DFT results

TiPdSi2 (titanium palladium silicide) [Pmn21, No. 31], substitutional Ge on the Si site (next to 4 Pd, 4 Si and 3 Ti), substitution level 1/16 | PBEsol | electronic DOS in a window of about ±0.4 eV centered on the Fermi energy: 0.458 states/eV per atom
ZnCdSc4O8 (zinc cadmium scandium oxide) [R3m, No. 160] | PBE (remark: doubtful: it includes the strain energy of another functional's geometry) | E_f: -2.77 eV atom⁻¹
YAuPb [F-43m], (110) surface, 11.9 Å film | PBEsol | vacuum work function: 3.97 eV
gallium monoselenide [Cm, No. 8] | HSE06+D3(BJ) | calculated energy gap: 1.67 eV; vs experiment: GaSe (epsilon (2H) layered polytype, P-6m2): band gap 1.95 eV (optical absorption)
LaTiGe2 (lanthanum titanium germanide) [Cmcm, No. 63], (001)-oriented surface, 10.4 Å slab | PBEsol | electronic DOS in a window of about ±0.2 eV centered on the Fermi energy: 1.040 states/eV per atom
InGaAlAs3 (indium gallium aluminum arsenide) [Imm2, No. 44], neutral Ga-site vacancy, 30 atoms/cell | PBE | average outward breathing displacement of the defect's nearest neighbours: -0.182 Å | maximum host-atom displacement: 0.293 Å
2H-carborundum [P63mc, No. 186], neutral C-site vacancy, supercell of 48 atoms, under silicon-rich conditions | r²SCAN | defect formation energy: 4.83 eV
NbMoCN [R3m, No. 160], substitutional Sb on the Mo site, substitution level 1/7 | LDA | electronic DOS in a window of about ±0.4 eV centered on the Fermi energy: 0.343 states/eV per atom
hafnium(IV) sulfide [P63mc, No. 186], neutral native S interstitial, 24 atoms/cell | PBE+D3(BJ) | calculated maximum gap around the Fermi energy: 0.568 eV | calculated HOMO-LUMO gap: 0.568 eV; vs experiment: undoped HfS2 (P-3m1): band gap 1.96 eV (indirect)
GeO2 [C2/m], (001) surface, 19.2 Å film | PBE | surface energy: 0.33 J m-2
corundum-type dititanium trioxide | PBEsol (remark: doubtful) | electronic DOS in a window of about ±0.2 eV centered on the Fermi energy: 0.412 states/eV per atom
intermetallic Ni3In2Bi2 [C2/m, No. 12] | PBEsol | electronic DOS in a window of about ±0.2 eV centered on the Fermi energy: 0.504 states/eV per atom
(10-10)-oriented tantalum(III) nitride surface [P-62m, No. 189], 7.5 Å slab | PBEsol | nearest-neighbor distance averaged over all atoms: 2.074 Å | slab thickness between the outermost nuclei: 5.582 Å | smallest interatomic separation: 2.040 Å
(010)-oriented m-zirconium(IV) oxide surface, 10.4 Å slab | PBE | electron affinity (EA): 1.56 eV; vs experiment: ZrO2 (phase not stated): electron affinity 2.5 eV
Nb4CP3 [P3m1], neutral Nb vacancy (site 6 of 8), 48-atom cell, from the pure elements | r2SCAN+rVV10 (remark: doubtful: it includes the strain energy of another functional's geometry) | defect formation energy: 1.56 eV
BaPbMoWO8 [I-4, No. 82] | PBE0@PBE | calculated energy gap: 5.66 eV